DFT-PBE run on MnFe4 (R-3m, #166) (remark: doubtful) finished: volume = 10 Å³ per atom
SevenNet-l3i5 (machine-learned potential) run on TiMoCSn (Pmm2, #25), P = 3 GPa finished: volume = 17 Å³ per atom
DFT-PBE run on Ru2CuNi (Pmmm, #47), under biaxial strain of -1.5% in the (001) plane finished: volume = 13 Å³ per atom
DFT-r2SCAN run on Ca4SnPbO8 (P2/m, #10) finished: volume = 14 Å³ per atom
GFN1-xTB (tight binding) run on W2S3Se (P-3m1), +1.2% biaxial strain in the (0001) plane finished: volume = 18 Å³ per atom
PET-OMat-S (machine-learned potential) run on NbRuO4 (Cmmm) finished: volume = 12 Å³ per atom
PBE+D3(BJ) run on W2Se3Te (P-3m1, #164), ordered, space group P-3m1, 5% unlike pairs finished: volume = 21 Å³ per atom
DFT-PBEsol run on PdCoOS (R3m), +1.2% uniaxial strain along [0001] finished: volume = 13 Å³ per atom
vdW-DF-C09 run on WO2 (P21/c, #14) finished: volume = 10 Å³ per atom; vs lab value: volume 11.09 Å³/atom (diffraction)
DFT-PBEsol run on Sr2ZrMoO6 (P4/mmm, #123) finished: volume = 13 Å³ per atom
DFT-PBE run on Al3PAsSb (Cm, #8), under biaxial strain of +4.5% in the (001) plane finished: volume = 26 Å³ per atom
MACE-MPA-0 (machine-learned potential) run on SnGe5 (P3m1, #156), P = 6 GPa finished: volume = 23 Å³ per atom
rev-vdW-DF2 run on CdSnO2 (P4mm), at 2 GPa finished: volume = 16 Å³ per atom
DFT-PBEsol run on Al2InGaSe6 (P-6m2) finished: volume = 24 Å³ per atom
MACE-MPA-0 (machine-learned potential) run on Li2Sn2O5 (Ccc2, #37), uniaxially strained by +0.5% along [010] finished: volume = 16 Å³ per atom
DFT-PBEsol run on InTe (I4/mcm, #140), under biaxial strain of +1% in the (001) plane finished: volume = 31 Å³ per atom; vs lab value: unstrained InTe (Fm-3m): volume 29.22 Å³/atom (diffraction)
DFT (LDA) run on AlGa3As4 (Cm) finished: volume = 22 Å³ per atom
MACE-MPA-0 (machine-learned potential) run on Sn2SeTe (P4/mmm, #123) finished: volume = 30 Å³ per atom
MACE-MPA-0 (machine-learned potential) run on Mg2Zn3O5 (R3m, #160), P = 4.5 GPa finished: volume = 12 Å³ per atom
Tersoff (force field) run on SiGe3 (P-6m2, #187), uniaxially strained by +2% along [1-100] finished: volume = 22 Å³ per atom
MACE-MPA-0 (machine-learned potential) run on CrWVO6 (P-421m, #113), under biaxial strain of +1.2% in the (001) plane finished: volume = 11 Å³ per atom
revTPSS run on K2NiF4-type Sr2ZrO4, under biaxial strain of +2.4% in the (001) plane finished: volume = 16 Å³ per atom
PET-MAD-S 1.6 (machine-learned potential) run on TiNb (Cmmm, #65), under biaxial strain of +3% in the (010) plane (remark: doubtful: it relaxed to a cell whose proportions differ from the given one's by over 8%) finished: volume = 18 Å³ per atom
SevenNet-l3i5 (machine-learned potential) run on Hf2Si2SO7 (Cm, #8) finished: volume = 13 Å³ per atom